- LaYAl2O6 (space group R32), +1.5% biaxial strain in the (10-10) plane: DFT-PBE unit cell dimension c 13.20 Å, theoretical density 5.691 g cm⁻³
- Al$_{2}$NiRu (space group P4/mmm), uniaxial strain ε = -0.5% along [100]: DFT-PBEsol unit cell dimension c 5.682 Å, theoretical density 7.098 g cm⁻³, mean nearest-neighbor separation 2.532 Å, shortest Ni–neighbor distance in the first coordination shell 2.531 Å, maximum first-shell Ni–neighbour separation r$_{max}$ 2.977 Å, average lateral strain 0.154 %
- LuH$_{3}$O$_{3}$ (space group P6$_{3}$), (11-20)-plane biaxial strain: -3%: DFT-PBEsol unit cell dimension c 3.318 Å, theoretical density 6.819 g cm⁻³, mean nearest-neighbor separation 1.168 Å, shortest Lu–neighbor distance in the first coordination shell 2.281 Å, maximum first-shell Lu–neighbour separation r$_{max}$ 2.768 Å, (11-20) out-of-plane strain 4.478 %
- NbTaO$_{5}$ (space group Pm), uniaxial strain ε = +0.75% along [001]: DFT-PBE unit cell dimension c 6.891 Å
- TlScS$_{2}$ (space group P6$_{3}$/mmc), (10-10)-plane biaxial strain: -1%: DFT-r2SCAN unit cell dimension c 14.81 Å, theoretical density 5.683 g cm⁻³, mean nearest-neighbor separation 2.734 Å, shortest Tl–neighbor distance in the first coordination shell 3.163 Å, maximum first-shell Tl–neighbour separation r$_{max}$ 3.173 Å, (10-10) out-of-plane strain 0.676 % [expt.: unstrained TlScS2 (P63/mmc): a = 3.761, c = 14.942 Å (powder)]
- MoCaS$_{2}$Cl (space group I-4m2), uniaxial strain ε = -1.5% along [100]: DFT (LDA) unit cell dimension c 15.63 Å, theoretical density 3.459 g cm⁻³, mean nearest-neighbor separation 2.430 Å, shortest S–neighbor distance in the first coordination shell 2.255 Å, maximum first-shell S–neighbour separation r$_{max}$ 2.263 Å, average lateral strain 0.449 %
- Si$_{3}$C (space group R3m), uniaxial strain ε = -2% along [0001]: DFT-PBEsol unit cell dimension c 17.69 Å
- Ba$_{2}$LiNaAs$_{2}$ (space group P-62m), (10-10)-plane biaxial strain: -3%: DFT-PBE unit cell dimension c 9.198 Å, theoretical density 4.391 g cm⁻³, mean nearest-neighbor separation 3.034 Å, shortest Na–neighbor distance in the first coordination shell 3.030 Å, maximum first-shell Na–neighbour separation r$_{max}$ 3.809 Å, (10-10) out-of-plane strain 3.280 %
- PtLiF$_{6}$ (space group R-3), uniaxial strain ε = +1% along [0001]: DFT-PBE unit cell dimension c 13.81 Å, theoretical density 4.949 g cm⁻³, mean nearest-neighbor separation 1.939 Å, shortest Li–neighbor distance in the first coordination shell 2.050 Å, maximum first-shell Li–neighbour separation r$_{max}$ 2.050 Å, average lateral strain -0.402 % [expt.: unstrained PtLiF6 (R-3): c = 13.592 Å (single crystal, 100 K, single-crystal X-ray diffraction)]
- HfNbTi2O8 (space group P422, No. 89), biaxially strained by -2.4% in the (100) plane: DFT-PBEsol unit cell dimension c 4.722 Å
- K2NiF4-type RuBa$_{2}$O$_{4}$, uniaxial strain ε = -1% along [100]: DFT-PBEsol unit cell dimension c 13.39 Å, theoretical density 7.042 g cm⁻³, mean nearest-neighbor separation 2.195 Å, shortest Ba–neighbor distance in the first coordination shell 2.679 Å, maximum first-shell Ba–neighbour separation r$_{max}$ 2.785 Å, average lateral strain 0.404 % [expt.: unstrained RuBa2O4 (I4/mmm): a = 3.99, c = 13.43 Å (powder, X-ray diffraction)]
- GaBPSb (space group P3m1), (10-10)-plane biaxial strain: +0.8%: DFT (LDA) unit cell dimension c 6.274 Å, theoretical density 5.136 g cm⁻³, mean nearest-neighbor separation 2.141 Å, shortest Sb–neighbor distance in the first coordination shell 2.286 Å, maximum first-shell Sb–neighbour separation r$_{max}$ 2.295 Å, (10-10) out-of-plane strain -0.313 %